Computed values

HSEsol gives the (11-20) surface of MnHgTe2 (space group R-3m) (5.7 Å film) a calculated bandgap of 0.00 eV.
optPBE-vdW predicts that a Sb atom occupying an As lattice site (SbAs) in As2 Ba1 Nb1 Ni1 (space group I4̄m2) (1 out of 10) (remark: doubtful: it includes the strain energy of another functional's geometry) has a substitution energy E_sub of 0.87 eV.
DFT-PBEsol predicts that In3 Pd2 Sr2 (001) (space group C2/m) (thickness t = 13.9 Å) has a mean density of states in a window of roughly ±0.2 eV centred on E_F of 0.596 states/eV per atom.
DFT (r2SCAN) gives the (100) surface of Ba2CoB2O6 (space group C2/m) (4.2 Å film) (remark: not the ground state) an EA of 1.46 eV.
DFT-PBEsol gives Mg2 N3 Ta1 (100) (space group Cmc2₁) (thickness t = 5.1 Å) a specific surface energy of 1.30 J/m².
hybrid DFT (HSE06) gives an atomically thin sheet of Bi1 Sb1 Sn1 Te4 (space group P2/m) (thickness 1 layer) an IP of 5.14 eV.
DFT (r2SCAN) gives Co2 Ni3 Pt1 V2 (space group I4mm) a mean density of states in a window of roughly ±0.4 eV centred on E_F of 0.887 states/eV per atom, a spin polarisation in the vicinity of the Fermi level of -25.22 % and a maximum atom-resolved spin moment of 2.009 μB.
DFT (r2SCAN) gives Co substituting for Te in α-TeO2 (space group P41212) (1 in 8) (remark: doubtful) a substitution energy E_sub of 1.56 eV.
DFT (r2SCAN) gives beta-bismuth monoiodide a calculated largest energy gap near the Fermi level of 0.942 eV and a calculated gap between the highest occupied and lowest unoccupied levels of 0.942 eV. Experiment gives it a band gap of 0.14 eV (ARPES on cleaved).
hybrid DFT (HSE06) gives Cu1 O1 S1 Sc1 (112̄0) (space group R3̄m) (thickness t = 9.0 Å) an EA of 3.41 eV.
DFT (r2SCAN) gives Al7 Ti3 (110) (space group C2/m) (thickness t = 7.5 Å) a specific surface energy of 1.85 J/m².
hybrid DFT (HSE06) predicts that an atomically thin sheet of Br6 Ca1 Sn2 (space group C2/m) (3-layer) has a calculated min. direct gap of 3.264 eV.